Q: What does r2SCAN meta-GGA give for Mg₂Cu₃Bi (R3̄m, rhombohedral)?
A: The D_calc is 6.773 g/cc, the mean NN distance is 2.668 Å, the lattice parameter along the a axis is 4.883 Å, the c is 15.96 Å and the mean Bi-site bond distance (CN = 6) is 3.011 Å.

Task: estimate the DFT (PBEsol) result for Ca₃AsBrCl₂ (P4/mmm, tetragonal) (lattice parameters set to Ca₃SbBrCl₂ values).
Answer: theoretical lowest direct band-gap energy E_dir 1.737 eV

Task: estimate the PET-OMat-S (machine-learned potential) result for NiAu3In2 (P-3m1).
Answer: mean atomic volume 18.1 Å3/atom

Q: What does optB86b-vdW give for TeSe₂ (C2, monoclinic) (uniaxial strain ε = -1.6% along [010]) (remark: doubtful: it relaxed to a cell whose proportions differ from the given one's by over 8%)?
A: The mean atomic volume is 27.2 Å3/atom.

Q: What does r2SCAN meta-GGA give for Ag₃Al₅ (P2/m, monoclinic)?
A: The electronic density of states near the Fermi level (within about 0.2 eV) is 0.288 states/eV per atom.

Task: estimate the PET-MAD-S 1.6 (machine-learned potential) result for ordered Ti₀.₇₅Zr₀.₂₅Ru (Pmmm, orthorhombic).
Answer: lowest ω_opt(Γ) (< 0 if imaginary) 91.86 cm^-1

Task: estimate the HSE06 hybrid DFT result for rock-salt InP (Fm3̄m, cubic) (+0.5% biaxial strain parallel to (110)).
Answer: theoretical band gap 0.00 eV
As measured, InP (phase not stated) has a band gap of 1.35 eV (p-type layer).

Task: estimate the DFT-LDA result for Ni₂AuSn₂ (P3m1, trigonal).
Answer: mean atomic volume 16.3 Å3/atom

Task: estimate the r2SCAN meta-GGA result for ScInS3 (P21/m).
Answer: mean atomic volume 23.3 Å3/atom

Task: estimate the AFQMC result for PbB₂SO₂F₂ (Cm, monoclinic).
Answer: crystal binding energy relative to isolated atoms 5.343 eV per atom

Q: What does DFT-LDA give for NaAg3HfS4 (P-43m)?
A: The theoretical lowest direct band-gap energy E_dir is 1.618 eV.

Q: What does MS-PBEl give for AgSn (Cmcm)?
A: The electronic density of states near the Fermi level (within about 0.2 eV) is 0.361 states/eV per atom.

Q: What does MACE-MPA-0+D3(BJ) (machine-learned potential) give for alpha-Bi2SeO5 (Aem2)?
A: The mean atomic volume is 16.1 Å3/atom.
Measurements on it find a volume of 15.91 Å³/atom (293 K, diffraction).

Q: What does r2SCAN meta-GGA give for ordered Ba₁.₅Sr₀.₅SnTe₃ (Cm, monoclinic)?
A: The transverse wave speed c_T in a polycrystalline solid is 1.839 km/s and the Debye temperature from elastic constants is 178.5 K.

Task: estimate the r2SCAN meta-GGA result for ordered Hf₀.₅Zr₂.₅Rh₂Cu (I4mm, tetragonal) (+3% biaxial strain parallel to (110)).
Answer: electronic density of states near the Fermi level (within about 0.4 eV) 0.833 states/eV per atom, strain-induced change in total energy 10.15 meV atom⁻¹ and mean in-plane stress (negative in compression) 3.032 GPa

Task: estimate the HSE06+D3(BJ) result for FeS (P4/nmm) (-1% uniaxial strain along [100]).
Answer: mean atomic volume 14.7 Å3/atom
In the lab, unstrained FeS (P4/nmm) shows a volume of 16.98 Å³/atom (diffraction).

Q: What does HSE06+BSE give for KAlSiO₄ (I4̄, tetragonal) (+2.4% biaxial strain parallel to (110))?
A: The E_b (lowest direct exciton) is 1.100 eV and the BSE refractive index at 589 nm is 1.583.
As measured, unstrained KAlSiO4 (kaliophilite) has a refractive index of 1.532 (at 589 nm, single tabulated index).

Task: estimate the r2SCAN meta-GGA result for LaLuCo₂Si₂ (Imma, orthorhombic) (uniaxial strain ε = -1.2% along [100]) (remark: without LO-TO splitting).
Answer: highest-frequency Γ mode without LO–TO splitting 411 cm^-1

Task: estimate the PET-MAD-S 1.6 (machine-learned potential) result for PbHg₂MgTe₃S (P1, triclinic).
Answer: Debye temperature from elastic constants 109.0 K

Task: estimate the DD-RSH-CAM result for BAlAs₂ (Pmm2, orthorhombic) (-1.5% biaxial strain parallel to (001)).
Answer: theoretical lowest direct band-gap energy E_dir 0.886 eV

Task: estimate the HSE06+D3(BJ) result for Hf₃Te₂ (I4/mmm, tetragonal).
Answer: mean atomic volume 22.8 Å3/atom

Q: What does DFT (PBEsol) give for MnP-type NiGe?
A: The electronic density of states near the Fermi level (within about 0.4 eV) is 0.315 states/eV per atom.

Task: estimate the r2SCAN meta-GGA result for Ta₄AgPd₅ (Cmmm, orthorhombic) (remark: without LO-TO splitting).
Answer: highest-frequency Γ mode without LO–TO splitting 197 cm^-1

Q: What does r2SCAN meta-GGA give for CoSbS (Pmn2₁, orthorhombic) (lattice parameters set to CoAsS values)?
A: The electronic density of states near the Fermi level (within about 0.2 eV) is 0.054 states/eV per atom.

Q: What does rigid-ion Morse (force field) give for SrCaSnO₄ (Pmc2₁, orthorhombic)?
A: The transverse wave speed c_T in a polycrystalline solid is 3.280 km/s and the Debye temperature from elastic constants is 450.8 K.

Q: What does HISS+SOC give for CaRh₂GaSi (I4mm, tetragonal) (5 GPa)?
A: The electronic density of states near the Fermi level (within about 0.2 eV) is 0.280 states/eV per atom.

Q: What does r2SCAN+D3(BJ) give for PoCl (C2/m, monoclinic) (+1.5% biaxial strain parallel to (001))?
A: The mean atomic volume is 31.6 Å3/atom.

Q: What does DFT (PBEsol) give for ordered Mg₀.₅Zn₀.₅S₀.₅Se₀.₅ (Pmm2, orthorhombic) (0.5 GPa)?
A: The mean atomic volume is 22.3 Å3/atom.

Task: estimate the HISS result for ordered PbSnS₁.₅Te₀.₅ (Cm, monoclinic).
Answer: mean atomic volume 28.0 Å3/atom

Task: estimate the DFT (PBEsol) result for Sc2S (P63mc) (remark: without LO-TO splitting).
Answer: highest-frequency Γ mode without LO–TO splitting 353 cm^-1

Q: What does G0W0+BSE give for Ba₂AlTaO₆ (Fm3̄m, cubic) (15 GPa)?
A: The E_b (lowest direct exciton) is 0.697 eV and the BSE refractive index at 589 nm is 2.195.

Q: What does DFT (PBEsol) give for PrSF (P4/nmm, tetragonal) (remark: without LO-TO splitting)?
A: The highest-frequency Γ mode without LO–TO splitting is 316 cm^-1.